DFT results

| Compound | Symmetry | System | Method | Remark | Calculated energy band gap [eV] | observed |
|---|---|---|---|---|---|---|
| Mg7SeTe6 | R-3m | - | PBEsol+D3(BJ) | - | 0.42 | - |
| FeSi | C2/m | - | DFT-PBE | - | 0.00 | FeSi (cubic, P213): band gap = 0.06 eV (single crystal, electrical resistivity) |
| 3R-MoS2 | R3m | +1.5% biaxial strain in the (0001) plane | r²SCAN+rVV10 | - | 0.71 | - |
| Ca2ZrSnO6 | P4/mmm | at 10 GPa | GLLB-SC | - | 5.91 | - |
| monoclinic Na2CO3 | - | - | DFT-r2SCAN | - | 4.84 | - |
| zinc-blende CdS | - | - | DFT (LDA) | - | 1.16 | band gap = 2.4 eV (sphalerite) |
| SnSi2Ge3 | P3m1 | biaxially strained by +1% in the (0001) plane | DFT-r2SCAN | doubtful: the gap is so narrow that the bands may be crossed or inverted | 0.02 | - |
| PbAl2TiO6 | P4/mmm | in the unit cell of PbAl2HfO6 | HSEsol | - | 1.21 | - |
| AgCuCoIn | F-43m | at 10 GPa | SCAN | - | 0.00 | - |
| PtMoSe2Te2 | Pm | - | vdW-DF-cx | - | 0.00 | - |
| In2GaYN4 | Pm | - | GW (G0W0@PBE) | - | 1.16 | - |
| PbS | Fm-3m | on the lattice of PbSe | GW (G0W0@PBE) | - | 0.97 | unstrained PbS (Fm-3m): band gap = 0.4 eV (bulk) |
| TiGeO4 | Cmmm | biaxially strained by +0.8% in the (001) plane | GW (G0W0@PBE) | - | 2.77 | - |
| wurtzite AlN | P63mc | +3.6% uniaxial strain along [11-20], other dimensions held | HSE06@PBE | - | 4.95 | unstrained AlN (2H, P63mc): band gap = 6.2 eV (direct) |
| Ti2NbCo2Al3 | Pmm2 | - | DFT-PBE | - | 0.00 | - |
| CdSn3S4 | P4mm | - | r²SCAN+rVV10 | - | 0.19 | - |